Q: What does DFT-r2SCAN give for LaNi3Ge3 [C2/m, #12]?
A: The incompressibility is 100 GPa.

Q: What does r²SCAN+D4 give for bismuth trioxide [P2_1/m, #11]?
A: The formation energy from the elements is -1.22 eV atom⁻¹.
Experimentally, Bi2O3 (monoclinic, P21/c) has a formation enthalpy of -574 kJ/mol (298 K).

Task: estimate the r²SCAN+rVV10 result for KInO2 [R-3m, #166].
Answer: mean atomic volume 14.3 Å³/atom

Q: What does DFT-r2SCAN give for HfTa2C2(103) [Immm, #71]?
A: The work function is 3.88 eV.

Task: estimate the r²SCAN+rVV10 result for alpha-GaO(OH) [Pnma].
Answer: formation energy from the elements -1.78 eV atom⁻¹
When it is measured, the formation enthalpy is -705.1 kJ/mol, or -1.827 eV/atom (powder, from solubility measurements and heat-capacity entropy).

Q: What does DFT-r2SCAN give for YAlSb [P4/nmm, #129]?
A: The formation energy from the elements is -0.63 eV atom⁻¹.

Q: What does r²SCAN+rVV10 give for lithium indium sulfide [R-3m, #166]?
A: The mean atomic volume is 18.5 Å³/atom.
In experiments on LiInS2 (Pna21), the volume is 22.43 Å³/atom (diffraction).

Task: estimate the r²SCAN+U+rVV10 result for K3Co5O10 [C222_1, #20].
Answer: magnetization M 0.00 μB/atom